DFT results

According to SOGGA11, Hg3 Mg1 S1 Se3 (Pm) has an average volume per atom of 30.4 Å3/atom.
At the DFT-HSE06 level, Au1 Cu1 Pd2 (P4/mmm) (remark: doubtful: it relaxed to a cell whose proportions differ from the given one's by over 8%) shows an incompressibility of 151 GPa.
According to r²SCAN+D3(BJ)-ATM, Al1 Ga2 In3 Sb6 (C222) has an electron effective mass m* of 0.03 mₑ.
In the lab, unstrained TiSi (Pnma) shows a resistivity of 60 μΩ cm (300 K). According to DFT-r2SCAN, B27 TiSi (-0.5% (001) biaxial strain) has a room-temperature resistivity of 20.2 uOhm cm.
According to MACE-MPA-0 (machine-learned potential), Al2 Ni2 Ta1 V1 (P-4m2) (remark: without LO-TO splitting) has a top zone-centre optical mode of 292 1/cm.
At the DFT-HSE06 level, AgSc2AsSe2 (I-4m2) shows a calculated smallest direct gap of 2.425 eV.
According to HSE12s, Mo1 O2 Pb1 (C2/m) has a net magnetization of 0.00 Bohr magnetons per atom.
At the DFT-r2SCAN level, TiZrVSe6 (R3) shows a net magnetization of 0.13 Bohr magnetons per atom.
At the r²SCAN+SOC level, Ag1 In1 O8 Te2 (C2/m) (+1.5% (001) biaxial strain) shows a strain energy of 1.538 meV/atom and a mean in-plane normal stress in the tension-positive convention of 1.033 GPa.
At the PET-OMat-S (machine-learned potential) level, Ta3Nb2 (R-3m) (on the lattice of Ta3Mo2) shows a lowest zone-center optical phonon frequency (negative if imaginary) of 114.2 1/cm.
At the DFT-r2SCAN level, As5 B1 Ga2 In2 (I-4m2) (+4.5% uniaxial deformation along [110]) shows a strain energy of 11.18 meV/atom and a stress along the uniaxial loading direction (positive for tension) of 3.592 GPa.
According to r²SCAN+D4, Cu2 Ga1 In1 Se4 (I-4) has a static k value of 10.7.